Calculated properties

Q: What does GGA-PBEsol give for ZnLaSbS in P4/nmm, tetragonal?
A: The calculated energy gap is 0.00 eV.

Q: What does MS2 give for CrMoC in P3m1 (on the lattice of HfMoC) (remark: doubtful)?
A: The calculated energy gap is 0.00 eV.

Task: estimate the HSE result for indium thallium gallium selenide (InTl2GaSe4) in P2/m, monoclinic.
Answer: calculated energy gap 0.00 eV

Task: estimate the GW (G₀W₀@PBE) result for WSSe in P-3m1, trigonal.
Answer: calculated energy gap 1.13 eV
In the lab, WSSe (P3m1) shows an optical gap of 1.89 eV (film, 1 layer, 4 K, reflectance contrast and photoluminescence).

Task: estimate the WC result for Fe2EuPAs in I4mm, tetragonal.
Answer: calculated energy gap 0.00 eV

Q: What does GGA-PBE give for ordered Ge0.125Si0.875 in P-43m, cubic?
A: The calculated energy gap is 0.41 eV.

Q: What does GGA-PBE give for the Ni-Cu compound NiCu2 in Immm, orthorhombic?
A: The calculated energy gap is 0.00 eV.

Q: What does HSE06@PBE give for 4H-ZnS (-1.5% isotropic strain within the (0001) plane)?
A: The calculated energy gap is 3.23 eV.
Measurements on unstrained ZnS (4H, P63mc) find a band gap of 3.85 eV.

Q: What does r²SCAN give for a nanosheet of ZrSSe?
A: The calculated energy gap is 0.97 eV.

Task: estimate the GGA-PBE result for Ta3Nb3Si4 in Amm2.
Answer: calculated energy gap 0.00 eV

Q: What does r2SCAN+SOC give for the La-Ti-Al compound LaTiAl4 in P6/mmm, hexagonal (uniaxial ε_[11-20] = +4.5%, ε_⊥ = 0)?
A: The calculated energy gap is 0.00 eV.

Task: estimate the GW (G₀W₀@PBEsol) result for hafnium tin oxide (HfSnO4) in Cmmm, orthorhombic (uniaxial ε_[100] = +2.4%, ε_⊥ = 0).
Answer: calculated energy gap 3.69 eV

Q: What does HSE06@PBE give for In2GaP3 in Imm2?
A: The calculated energy gap is 1.64 eV.

Task: estimate the HSE06@PBE result for ZrSi3O8 in Cmmm, orthorhombic.
Answer: calculated energy gap 5.09 eV

Q: What does LDA give for Si2N2O in Cmc21?
A: The calculated energy gap is 5.67 eV.

Q: What does HSE give for LaScO3 in P-3m1?
A: The calculated energy gap is 4.67 eV.
When LaScO3 (Pnma) is measured, the band gap is 6.0 eV (onset of optical conductivity).